Simulation summary

1. NbMoCN (space group R3m), with the lattice vectors of NbZrCN: HSE06 min. optical phonon freq. at Γ (imag. as negative) 126.3 cm^-1
2. InAl$_{3}$P$_{2}$Sb$_{2}$ (space group Cm), +2% equibiaxial strain in (001): LDA atomic volume 26 Å3/atom
3. K$_{4}$H$_{2}$ClBr (space group P2/m), +3% equibiaxial strain in (001): PET-OMat-S (machine-learned potential) energy difference ΔE with respect to the unstrained lattice 3.979 meV per atom, mean in-plane stress σ$_{∥}$ (positive = tensile) 0.707 GPa
4. Cs$_{2}$TiBr$_{4}$Cl$_{2}$ (space group I4/mmm): MS1 theoretical bandgap energy 2.0 eV
5. Al$_{6}$WO$_{12}$ (space group R$\bar{3}$): SCAN+rVV10 atomic volume 9 Å3/atom
6. AgInTe$_{2}$ (silver indium ditelluride) (space group I$\bar{4}$2m): PBEsol atomic volume 33 Å3/atom [experiment: AgInTe2 (I-42d): volume 33.02 Å³/atom (diffraction)]
7. Na2InAsIBr5 (space group P1): r²SCANh theoretical bandgap energy 1.9 eV
8. B3 zinc(II) oxide, -1.6% equibiaxial strain in (110): MACE-MPA-0 (machine-learned potential) atomic volume 12 Å3/atom [experiment: unstrained ZnO (P63mc): volume 11.90 Å³/atom (298 K, diffraction)]
9. AlSiCN (space group P3m1), ε_[11$\bar{2}$0] = -0.8%, uniaxial: HSE06+BSE 589 nm refractive index with excitonic contributions included 2.499
10. SrPtSn$_{2}$Si (space group I4mm): rev-vdW-DF2 E$_{f}$ -0.5 eV per atom
11. KAgZnSeS (space group P$\bar{1}$): r2SCAN theoretical minimum vertical band gap 2.011 eV
12. CoCu$_{4}$Sn (space group F$\bar{4}$3m): PET-OMat-S (machine-learned potential) (remark: not the ground state; without LO-TO splitting) ω$_{max}$(Γ) 351 cm^-1
13. GaAl$_{2}$As$_{2}$Bi (space group Cm): PBEsol bulk elastic modulus 59 GPa
14. TiAuIn (space group F$\bar{4}$3m): PBEsol reciprocal of the direction-averaged inverse hole effective mass 0.961 m_e, G$_{H}$ 46.16 GPa, E$_{Hill}$ 122.7 GPa, C$_{11}$ 164.9 GPa, C$_{12}$ 96.55 GPa
15. wurtzite InP (space group P63mc), -0.75% uniaxial strain along [1-100]: HSE06 atomic volume 26 Å3/atom [experiment: unstrained InP (F-43m): volume 25.27 Å³/atom (diffraction)]
16. L12 Pd$_{3}$Sn (space group Pm$\bar{3}$m), +0.75% equibiaxial strain in (111): HSE06 atomic volume 16 Å3/atom [experiment: unstrained Pd3Sn (Pm-3m): volume 15.61 Å³/atom (diffraction)]
17. Y$_{3}$O$_{4}$I (space group P4/mmm): optB88-vdW reciprocal of the direction-averaged inverse hole effective mass 1.185 m_e
18. CdPbN2 (space group I-42d): CAM-B3LYP atomic volume 17 Å3/atom
19. Ti$_{4}$GaSi (space group I422): PBEsol bulk elastic modulus 136 GPa
20. Ca$_{3}$Fe$_{2}$O$_{5}$ (space group Immm): LDA+SOC mean density of states in a window of roughly ±0.2 eV centred on E$_{F}$ 0.476 states/eV per atom, maximum site-projected spin moment 2.491 μ_B, maximum absolute m$_{orb}$ over all atomic sites 0.088 μ_B
21. TeSe$_{3}$O$_{8}$ (space group Ama2), ε_[010] = -2%, uniaxial: rVV10 min. optical phonon freq. at Γ (imag. as negative) -30.78 cm^-1
22. Li$_{2}$CuAs (space group P6$_{3}$/mmc): LDA mean density of states in a window of roughly ±0.2 eV centred on E$_{F}$ 0.083 states/eV per atom
23. Ti2ZrN3 (space group I4/mmm): LDA mean density of states in a window of roughly ±0.2 eV centred on E$_{F}$ 0.365 states/eV per atom
24. chalcopyrite cadmium tin diarsenide, -0.8% equibiaxial strain in (110): r2SCAN energy difference ΔE with respect to the unstrained lattice 1.164 meV per atom, mean in-plane stress σ$_{∥}$ (positive = tensile) -0.825 GPa
25. MgZn7S7Se (space group P3m1): r2SCAN ρ 4.014 g cm⁻³, average distance from each atom to its closest neighbor 2.350 angstrom, lattice constant a 3.851 angstrom, c lattice constant 25.30 angstrom, mean Mg-site bond distance (CN = 4) 2.466 angstrom
26. Ba$_{2}$RuInO$_{6}$ (space group Fm$\bar{3}$m): PBEsol (remark: not the ground state) net spin moment 0.3 μ_B/atom
27. ScTi$_{2}$TaO$_{8}$ (space group I$\bar{4}$m2): PET-OMat-S+D3(BJ) (machine-learned potential) G$_{H}$ 25.57 GPa, E$_{Hill}$ 73.56 GPa, C$_{11}$ 293.0 GPa, C$_{12}$ 155.6 GPa, C$_{13}$ 134.8 GPa, C$_{33}$ 356.1 GPa
28. NaAsTe$_{2}$ (space group R3m): PBEsol (remark: doubtful) relative permittivity ε$_{r}$ (electronic contribution, averaged over directions) 19.91, static refractive index n(0) averaged over directions 4.462
29. Hf$_{2}$GaZn$_{3}$ (space group R$\bar{3}$m): PBEsol min. optical phonon freq. at Γ (imag. as negative) 91.32 cm^-1, phonon-limited basal-plane resistivity at room temperature 34.38 μΩ cm, c-axis resistivity due to electron-phonon scattering at room temperature 33.22 μΩ cm, electron-phonon mass enhancement parameter λ 0.386, mean free path l$_{e}$ of conduction electrons at room temperature 4.083 nm
30. ordered Ge$_{0.5}$Si$_{2.5}$N$_{4}$ (space group F$\bar{4}$3m), ε_[111] = -1.6%, uniaxial: PBEsol min. optical phonon freq. at Γ (imag. as negative) 284.1 cm^-1, direction-averaged lattice contribution to the thermal conductivity at room temperature 88.05 W/m·K, phonon thermal conductivity κ$_{ph}$ in the plane normal to c at room temperature 86.93 W/m·K, c-axis κ$_{lat}$ at room temperature 90.29 W/m·K, lattice thermal conductivity (κ$_{xx}$ + κ$_{yy}$ + κ$_{zz}$)/3 at room temperature with one isotope per element 94.40 W/m·K
31. Ca$_{2}$PdCuP$_{2}$ (space group P$\bar{6}$m2): r2SCAN C$_{33}$ 111.5 GPa, C$_{44}$ 37.17 GPa, Voigt-Reuss-Hill Poisson ratio ν$_{VRH}$ 0.286, longitudinal sound speed in the polycrystalline material 5.569 km s⁻¹, S-wave velocity of the polycrystalline material 3.049 km s⁻¹, θ$_{D}$ from the mean sound velocity 378.1 K
32. In$_{3}$AlP$_{2}$N$_{2}$ (space group Pmm2): PBEsol min. optical phonon freq. at Γ (imag. as negative) 50.55 cm^-1